Simulation summary

crystal; symmetry; system; theory; remark; atomic volume [Å³/atom]; measured
KCrAs₂S₇; C2; biaxially strained by +2.4% in the (001) plane; GGA-PBEsol; -; 25.6; -
CdSeO₄; Cmcm; +0.75% axial strain in the [100] direction; GGA-PBE; -; 15.2; -
SnGe₂O₆; C222; -; rigid-ion Morse (force field); -; 19.2; -
H₄CaMgO₄; C2/m; -; PBE+D3(BJ); -; 9.3; -
B2 LaMg; Pm-3m; +1% biaxial strain in the (110) plane; r²SCAN; -; 32.0; unstrained LaMg (Pm-3m): volume 31.17 Å³/atom (diffraction)
cubic GaN; -; biaxially strained by -2.4% in the (110) plane; GGA-PBEsol; -; 11.0; unstrained GaN (P63mc): volume 11.52 Å³/atom (diffraction)
niobium tungsten vanadium oxide (Nb₂WVO₈); C2/m; biaxially strained by +0.8% in the (100) plane; GGA-PBE; not the ground state; 11.5; -
zirconium nitride (ZrN); P6₃/mmc; -1% axial strain in the [0001] direction; rev-vdW-DF2; -; 12.1; unstrained ZrN (Fm-3m): volume 11.99 Å³/atom (diffraction)
Zn6B2C3O3; Pmm2; -; MACE-MPA-0 (machine-learned potential); -; 11.6; -
ordered W₀.₅Mo₀.₅S₁.₅Se₀.₅; P3m1; biaxially strained by -1.5% in the (0001) plane; SevenNet-l3i5+D3(BJ) (machine-learned potential); -; 17.6; -
nickel indium antimonide (Ni₂InSb); Pmn2₁; -; PET-OMAD-S (machine-learned potential); -; 16.1; -
Pb₃Si₅Ge₈; Pmm2; -; GGA-PBE; -; 25.8; -
FeSi-type CrSi; -; -; GGA-PBEsol; -; 11.8; volume 12.33 Å³/atom (diffraction)
tantalum molybdenum vanadium carbide (Ta₂MoVC₄); C2/m; biaxially strained by -1% in the (001) plane; MACE-MPA-0 (machine-learned potential); -; 10.4; -
ordered W₀.₂₅Mo₀.₇₅Te₂; Pm; -; PBE+D3(BJ); -; 24.2; -
copper zinc aluminum selenide (CuZn₂AlSe₄); I4̄2m; -; LDA; -; 21.3; -